DFT results

Compound & Space group & Theory & Result & experiment \\
\hline
B2 PdAl & Pm$\bar{3}$m, #221 & PBE+D3 & lattice parameter along the a axis 3.037 Å & a = 3.036 Å (β) \\
B2 HfRu & - & DFT-r2SCAN & enthalpy of formation -0.86 eV/atom & formation enthalpy -183.6 kJ/mol (calorimetry) \\